DFT results

Crystal	Symmetry	Case	experimental value	Functional	Remark	Result
monoclinic BaCaAg₂AsP	C2/m	-	-	r2SCAN	-	formation energy -0.89 eV per atom
ilmenite-type NaMnCl₃	-	-1.5% biaxial strain in the (11-20) plane	unstrained NaMnCl3 (R-3): volume 23.36 Å³/atom (diffraction)	SevenNet-l3i5 (machine-learned potential)	-	volume 23.6 Å³ per atom
rhombohedral BaSr₂Tl₃Sn₃H₃	R3	-	-	r2SCAN	-	formation energy -0.37 eV per atom
Cu4Zn2SiGeSe5S3	P1	-	-	HSE06	-	formation energy -0.57 eV per atom
Mg2Hg2Se3Te	R3m	-	-	HSE06	-	calculated band gap 0.83 eV
orthorhombic WCoIr	Imm2	-	-	r2SCAN	-	formation energy -0.07 eV per atom
trigonal CsCaLaBr₆	P312	-	-	WC	doubtful: it includes the strain energy of another functional's geometry	formation energy -2.12 eV per atom
Cs2Pb2I3Cl2Br	Amm2	-	-	r2SCAN+SOC	-	mean electron effective mass 0.17 electron masses
trigonal RuRh₂Ag	P3m1	-	-	PBEsol	-	elastic Debye temperature 364.4 K
orthorhombic GaAlB₂P₄	Amm2	on the lattice of GaAlB2As4	-	PBEsol	without LO-TO splitting	highest zone-center phonon frequency 593 cm⁻¹
tetragonal MgIn₂Te₄	P4̄2m	-	MgIn2Te4 (β-Cu2HgI4 type, I-42m): density 5.39 g/cm³	HSE06	-	density 5.041 g/cm³; mean distance to the nearest neighbour 2.808 Å; lattice constant a 6.276 Å; lattice constant c 6.392 Å; mean distance from the Te site to its 3 nearest neighbours 2.811 Å
cubic Ta₃Sn	Pm3̄n	-	-	r2SCAN	-	density of states within about 0.2 eV of the Fermi level 1.119 states/eV per atom
orthorhombic VB₄	Immm	-	-	HSE06	-	calculated band gap 0.00 eV
CdCu2GeTeSe3	Cm	-	-	PBEsol0	-	calculated smallest direct gap 1.296 eV
rhombohedral Ti₃Mo₃PtAl	R3	-	-	PBEsol	-	density of states within about 0.2 eV of the Fermi level 0.952 states/eV per atom; shear modulus (Hill average) 97.85 GPa; Young's modulus (Hill average) 252.7 GPa; elastic constant C11 327.4 GPa; elastic constant C12 134.9 GPa; elastic constant C13 145.0 GPa
Mg2GeO4	Fd-3m	+1% biaxial strain in the (001) plane	unstrained Mg2GeO4 (Fd-3m): volume 10.01 Å³/atom (diffraction)	LDA	-	volume 9.9 Å³ per atom
monoclinic Tl₂PdHgCl₆	C2/m	-	-	PET-MAD-S 1.6 (machine-learned potential)	-	bulk modulus 15 GPa
rhombohedral SiP	R3̄m	+1% biaxial strain in the (0001) plane	unstrained SiP (Cmc21): volume 20.64 Å³/atom (293 K, diffraction)	r2SCAN+rVV10	-	volume 20.7 Å³ per atom
LiNbF6	Fm-3m	-	-	LAK	-	calculated smallest direct gap 5.769 eV
trigonal MgCdSSe	P3m1	-	-	TASK	-	calculated smallest direct gap 2.799 eV
monoclinic Cu₂InGaO₄	C2/m	-	-	LC-ωPBE+SOC	-	calculated band gap 7.37 eV
In2Ga2BAs5	I-4m2	+3% uniaxial strain along [110]	-	r2SCAN	-	lattice constant a 4.009 Å; lattice constant c 28.89 Å; density 5.402 g/cm³; mean distance to the nearest neighbour 2.427 Å; shortest distance from In to its first shell of neighbours 2.597 Å; longest distance from In to its first shell of neighbours 2.606 Å
orthorhombic Ta₆CN₅	Amm2	-	-	r2SCAN+SOC	-	formation energy -1.21 eV per atom
hexagonal Hf₂TiMnAl₃	P6mm	-1% uniaxial strain along [11-20]	-	PBEsol	-	volume 16.2 Å³ per atom
CdHgZn3S5	R3m	-	-	r2SCAN	-	hole mass (harmonic mean over directions) 0.478 m_e
tetragonal ZrTaC₂	P4mm	on the lattice of TiTaC2	-	PBEsol	-	resistivity at 300 K 13.1 μΩ cm
tetragonal MgCd₂Sn	P4/mmm	-	-	LDA	-	volume 21.3 Å³ per atom
tetragonal Ta₃Ti₃N₄	P4mm	-	-	PET-OMat-S (machine-learned potential)	-	volume 12.0 Å³ per atom
tetragonal LaNi₂P₂	I4/mmm	+2% biaxial strain in the (001) plane, other dimensions held	unstrained LaNi2P2 (I4/mmm): band gap 0 eV (a metal, no gap)	LDA	-	calculated band gap 0.00 eV
tetragonal TaTiRu₆	P4/mmm	-	-	PBEsol	-	volume 14.1 Å³ per atom
triclinic K₄CuP₂S₈	P1̄	-	-	MACE-MPA-0+D3(BJ) (machine-learned potential)	-	lowest optical phonon at the zone centre (negative if imaginary) 40.54 cm⁻¹
rhombohedral Ga₅Al₂As₄Sb₃	R3m	-1.5% biaxial strain in the (10-10) plane, other dimensions held	-	r2SCAN+D4	-	energy relative to the unstrained cell 5.861 meV/atom; mean in-plane stress, positive in tension -2.585 GPa